First-principles data

InAl7N2As6 in Pmm2 / DFT (PBEsol) / DOS within ~0.4 eV of EF 0.155 states/eV per atom
EuGe2-type BaSi2, -2% uniaxial deformation along [1-100] / DFT (LDA) / volume 24 Å^3/atom [measured: unstrained BaSi2 (P-3m1): volume = 25.20 Å³/atom (diffraction)]
Sr2LaMn2O7 in I4mm, magnetic ordering: ferromagnetic / SOGGA11 / magnetic moment per atom 0.6 μ_B/atom
CsLiLaRuO6 in F-43m / DFT (r2SCAN) / D_calc 5.080 g/cm³ / mean nearest-neighbour (NN) spacing 2.162 angstrom / lattice parameter a 8.537 angstrom / Li-site bond length averaged over the 12 nearest neighbours 3.029 angstrom
Ga2Al2As3Sb in R3m / DFT (r2SCAN) / polycrystalline shear wave velocity 2.993 km/s / ΘD (elastic) 340.8 K
rutile TiO2 in P42/mnm / DFT (PBEsol) (remark: doubtful) / me* 0.83 m0 [measured: TiO2 (anatase, I41/amd): electron mass = 1 m_e (smallest effective mass, slightly oxygen-deficient)]
P2OS2 in C2/m / r2SCAN+D3(BJ) / me* 0.47 m0
MgHg2Be2S5 in I-4m2 / DFT (PBEsol) / enthalpy of formation -0.7 eV atom⁻¹
K2TlBr3 in Immm / DFT (r2SCAN) / enthalpy of formation -1.7 eV atom⁻¹
Ba2Cu4Sn3Bi in P-4m2, -2% biaxial strain in the (100) plane / hybrid DFT (HSE06) / volume 24 Å^3/atom
S in P3221 / HSE06+D3 / calculated VBM–CBM gap 3.5 eV [measured: S (native sulfur, Fddd): band gap = 2.6 eV (approximate)]
RuCo4NiAl2 in R-3m / BEEF-vdW (remark: doubtful: it includes the strain energy of another functional's geometry) / enthalpy of formation -0.2 eV atom⁻¹
AgAuS2 in C2/m, +2.25% biaxial strain in the (010) plane / r2SCAN+rVV10 / volume 21 Å^3/atom
PtAg2CuAl4 in P3m1 / DFT (r2SCAN) / DOS within ~0.2 eV of EF 0.174 states/eV per atom
post-perovskite MgSiO3, uniaxial [100] strain of +2.4%, laterally clamped / DFT (r2SCAN) (remark: doubtful) / mh* (harmonic average over directions) 1.583 m0
Be8CoIrAl2 in P-4m2 / DFT (PBEsol) / strong optical absorption onset E_onset at 10 μm⁻¹ 1.048 eV / reflectance at 589 nm 49.19 % / RI at 589 nm 4.540 / extinction coefficient κ (λ = 589 nm) 2.248 / RI at 193 nm 1.988 / extinction coefficient κ (λ = 193 nm) 2.672